DFT results

Crystal	Symmetry	observed	Method	QSGW direct band gap [eV]
Hg3CdSe4	Pmn21	-	QSGW	0.51
AgHg2GaS4	I-42m	-	QSGW	1.66
AgIn3Sb2Te2	P-4m2	-	QSGW	0.67
Mg4Se3S	R3m	-	QSGW	5.39
MgBe2As2	P-3m1	-	QSGW	3.65
Ag2HgSnTeSe3	Cm	-	QSGW	0.39
cubic BaSnO3	-	smallest direct gap = 3.1 eV (cubic perovskite, single crystal, optical transmission)	QSGW	4.76
high-temperature tetragonal NbO(PO4)	-	-	QSGW	7.52
K2ZnGeTe4	I-42m	-	QSGW	2.12
cubic HfO2	Fm-3m	HfO2 (phase not stated): smallest direct gap = 5.9 eV	QSGW	6.81
SrZrSe3	Pnma	-	QSGW	1.08
Pb3GeSe4	Pm-3m	-	QSGW	0.28
ZnAl2Se2S2	C2	-	QSGW	4.85
CaC2O2N2	R3c	-	QSGW	7.37
AgIn2SbTe2	I-4m2	-	QSGW	0.73
SnWO4	Pnna	SnWO4 (β, P213): band gap = 2.7 eV (approximate)	QSGW	3.02